Compound & Space group & Case & Method & Remark & Result & measured \\
\hline
α-tungsten silicide & - & (001) face, 7.8 Å thin film & PBEsol & - & workfunction 4.55 eV & WSi2 (I4/mmm): work function = 4.7 eV (approximate mid-value of reported values) \\
chalcopyrite magnesium silicon arsenide & - & neutral interstitial Li, pure-element reservoirs, 32-atom supercell & PBE & - & E$_{form}$ 0.37 eV & - \\
Mn$_2$PSbSe$_6$ & R3 & free-standing 2D crystal, N = 2 layers & PBEsol & - & density of states within about 0.2 eV of the Fermi energy 0.350 states/eV per atom; spin polarisation in the vicinity of the Fermi level 99.48 %; max. atomic spin moment m$_s$ 4.066 Bohr magnetons & - \\
scheelite-type BaWO4 & I41/a & (001) surface, 9.7 Å film & PW91 & - & E$_{vac}$ − E$_{VBM}$ 7.01 eV & - \\
As$_5$Ga$_3$In$_3$P & Pmm2 & neutral As vacancy defect (site 1 of 3), pure-element reservoirs, 24-atom supercell & MACE-MPA-0 (machine-learned potential) & - & E$_{form}$ 2.09 eV & - \\
ordered Cd$_{0.8}$Zn$_{0.2}$Te & Imm2 & - & HSE06@PBE & - & calculated bandgap 1.36 eV & Cd0.8Zn0.2Te (alloy, F-43m): optical gap = 1.57 eV (300 K, transmission cut-on energy, optical transmission) \\
Cd5S2Se2Te & I-4m2 & - & r²SCAN & - & E$_{form}$ -0.72 eV per atom & - \\
2H-TaS2 & P63/mmc & sheet, 5 layers & PBE+D3(BJ) & - & cleavage energy E$_{cl}$ 0.56 J m-2 & - \\
CaMg2Sb2 & P-3m1 & (10-11) surface, 7.1 Å film & rSCAN & - & E$_{vac}$ − E$_{VBM}$ 5.15 eV & - \\
GeO$_4$V & Cmmm & (100) face, 12.7 Å thin film & PBEsol & doubtful & spin polarisation in the vicinity of the Fermi level 77.06 % & - \\
indium(II) telluride (InTe) & P6$_3$/mmc & - & r2SCAN+D3(BJ) & - & lattice parameter a 4.313 Å; cell parameter along the c axis 18.02 Å & - \\
AlIn$_5$P$_6$ & P1 & neutral In vacancy defect (site 2 of 5), pure-element reservoirs, 24-atom supercell & PBEsol & - & E$_{form}$ 4.16 eV & - \\
Ge3Si3N8 & R3 & C substituting for N (next to 3 Si), 1 in 16 & PBEsol & - & cell spin magnetic moment 1 Bohr magnetons; max. atomic spin moment m$_s$ 0.368 Bohr magnetons & - \\
wurtzite Si$_{0.5}$Ge$_{0.5}$ & - & - & HSE06@PBE & - & calculated bandgap 0.97 eV & Si0.5Ge0.5 (alloy, amorphous): optical gap = 1.43 eV (film, hydrogenated a-Si,Ge:H, about 50 at.% Ge, magnetron sputtered, Tauc plot) \\
CsLaS$_2$ & R-3m & +2% biaxial strain in the (0001) plane, indexed on the ordered cell & B3LYP & - & calculated widest band gap in the vicinity of the Fermi level 3.991 eV; calculated E$_{gap}$ (HOMO-LUMO) 3.991 eV & - \\
Bi$_4$ClO$_4$P & C2/m & (010) face, 5.7 Å thin film & PBE & doubtful & workfunction 3.56 eV & - \\
carborundum (SiC) & P3m1 & neutral Si vacancy defect (site 1 of 3), C-rich case, periodic cell with 24 atoms & MACE-MPA-0+D3(BJ) (machine-learned potential) & - & E$_{form}$ 3.69 eV & - \\
Al$_3$LuO$_6$ & Cm & neutral Al vacancy defect (site 2 of 3), 30 atoms per supercell & PBE & - & calculated widest band gap in the vicinity of the Fermi level 3.572 eV; calculated E$_{gap}$ (HOMO-LUMO) 0.161 eV & - \\
ordered PbS$_{0.8}$Se$_{0.2}$ & C2/m & - & PBE & doubtful & directionally averaged hole effective mass (harmonic mean) 0.145 m0 & - \\
B20 ruthenium monosilicide & - & (001) face, 7.0 Å thin film & SCAN & - & calculated bandgap 0.00 eV & bulk RuSi (P213): band gap = 0.26 eV (electrical transport) \\
bcc elemental iron & - & - & LDA & - & net spin moment 2.06 Bohr magnetons per atom & saturation moment per atom = 2.22 μB (bulk) \\
AuCd & P-6m2 & - & PBE & - & density of states within about 0.2 eV of the Fermi energy 0.323 states/eV per atom; mean magnitude of the group velocity on the Fermi surface 11.40 10⁵ m/s & - \\
F$_3$H$_6$P$_3$Y$_2$ & P321 & neutral F vacancy defect, 42 atoms per supercell & PBE & - & average outward displacement of the defect's nearest neighbors 0.071 Å; maximum host-atom displacement 0.277 Å & - \\
ordered Ge$_{0.5}$Si$_{0.5}$O$_2$ & P2$_1$/c & (010) face, 6.6 Å thin film & PBE0+D3(BJ) & - & calculated direct gap E$_g$,dir 5.407 eV & - \\
magnesium wolframate (MgWO$_4$) & I4$_1$/amd & (110) face, 4.8 Å thin film & PBEsol & - & CBM depth below vacuum 3.83 eV & - \\
CdS$_4$Se$_2$Zn$_5$ & Cm & - & PBE+D3(BJ) & - & m$_e$* 0.14 m0 & - \\
BaCu$_2$Se$_2$ & I4/mmm & neutral Cu-on-Se antisite defect, pure-element reservoirs, 25-atom supercell & PET-MAD-S 1.6+D3(BJ) (machine-learned potential) & - & E$_{form}$ 3.37 eV & - \\
thortveitite-type YDS & - & (110) face, 10.7 Å thin film & PBEsol & - & E$_{vac}$ − E$_{VBM}$ 6.37 eV & - \\
Pb3SSeTe & P3m1 & neutral Pb vacancy (next to 3 S and 3 Se), 24-atom cell, from the pure elements & LAK & doubtful: it includes the strain energy of another functional's geometry & E$_{form}$ 2.52 eV & - \\
palladium monosilicide (PdSi) & P4/nmm & - & MACE-MPA-0 (machine-learned potential) & - & cell volume per atom 14.1 Å3/atom & PdSi (Pnma): volume = 14.51 Å³/atom (diffraction) \\
indium monochloride (InCl) & Cmcm & (001) face, 20.3 Å thin film & r²SCAN & - & surface energy γ 0.14 J m-2 & - \\
lead zirconate titanate 50/50 (Pb$_2$ZrTiO$_6$) & Pm & neutral Ti self-interstitial, pure-element reservoirs, 30-atom supercell & PBEsol & - & E$_{form}$ 1.34 eV & - \\